Within hybrid DFT (HSE06), Sr2Ag2Ge (strontium silver germanide) (space group C2/c, #15) (remark: doubtful: it includes the strain energy of another functional's geometry) is found to have a formation energy of -0.35 eV/atom. Ag2GaAlO4 (silver gallium aluminum oxide) (space group I-4, #82) was studied in r²SCANh, where its calculated widest gap near the Fermi level equals 1.712 eV and its calculated gap between filled and empty levels equals 1.712 eV. CoRhZnB (cobalt rhodium zinc boride) (space group P2_1, #4) was studied in hybrid DFT (HSE06), where its density of states within about 0.4 eV of the Fermi level equals 0.309 states/eV per atom. Within r²SCAN+rVV10, InAlB8P6Sb4 (space group Pm, #6) is found to have a mean distance from In to its 3 nearest neighbours of 2.418 Å and a mean distance from Al to its 3 nearest neighbours of 2.250 Å. Within r²SCAN+D4, a neutral indium-on-gallium antisite (In_Ga) (site 1 of 6) in InGa6Sb7 (indium gallium antimonide) (space group P1, #1) (28-atom cell, from the pure elements) is found to have a formation energy of 0.09 eV. A neutral nickel-on-cerium antisite (Ni_Ce) in CeNiZn intermetallic (space group P-62m, #189) (27-atom cell, from the pure elements) was studied in DFT (r2SCAN), where its formation energy equals 2.28 eV. A sheet of SbAt3 (space group R-3, #148) (2 layers) was studied in rVV10, where its electron effective mass equals 0.20 m_e. Within MACE-MPA-0 (machine-learned potential), the (110) surface of AgScBaS2Se (space group Cmcm, #63) (3.8 Å film) is found to have a surface energy of 0.49 J/m2. CoNbGe2 (cobalt niobium germanide) (space group P4/nmm, #129) was studied in hybrid DFT (HSE06), where its density of states within about 0.2 eV of the Fermi level equals 0.321 states/eV per atom. Within PBEsol+DMFT, a cobalt-on-tin substitution (Co_Sn) in NiAs-type SnIr (space group P6_3/mmc, #194) (8.33% Co) is found to have a largest lasting moment of a d shell in the paramagnet of 1.801 μB and a largest instantaneous moment of a d shell of 2.000 μB. Within PBEsol+SOC, the (010) surface of Pt5Ni intermetallic (space group Cmmm, #65) (5.8 Å film) is found to have a density of states within about 0.2 eV of the Fermi level of 1.597 states/eV per atom, a largest spin moment on one atom of 0.718 μB and a largest orbital moment on one atom, in size of 0.083 μB. A neutral scandium-on-lanthanum antisite (Sc_La) in LaScO3 (lanthanum scandium oxide) (space group P-6m2, #187) (45-atom cell) was studied in hybrid DFT (HSE06), where its calculated widest gap near the Fermi level equals 2.917 eV and its calculated gap between filled and empty levels equals 2.917 eV. When undoped LaScO3 (Pnma) is measured, the band gap is 6.0 eV (onset of optical conductivity). Within HISS, a phosphorus-on-oxygen substitution (P_O) (next to 2 Ta) in Ba2TaRuO6 (barium tantalum ruthenium oxide) (space group P4/mmm, #123) (1 in 24) is found to have a density of states within about 0.4 eV of the Fermi level of 0.097 states/eV per atom, a spin polarisation near the Fermi level of -77.73 %, a net spin moment of the cell of 5 μB and a largest spin moment on one atom of 0.864 μB. Within DFT (r2SCAN), a vanadium-on-chromium substitution in CrPO5 (space group Cc, #9) (1 in 4) is found to have a substitution energy of -2.33 eV. The (10-10) surface of Sc3O (scandium oxide) (space group R-3c, #167) (4.8 Å film) was studied in DFT (LDA) (remark: doubtful: it includes the strain energy of another functional's geometry), where its surface energy equals 1.50 J/m2. ZnSnO3 (space group R32) was studied in N12, where its calculated widest gap near the Fermi level equals 1.565 eV and its calculated gap between filled and empty levels equals 1.565 eV. Measurements on ZnSnO3 (R-3) find a band gap of 3.7 eV (powder, optical absorption).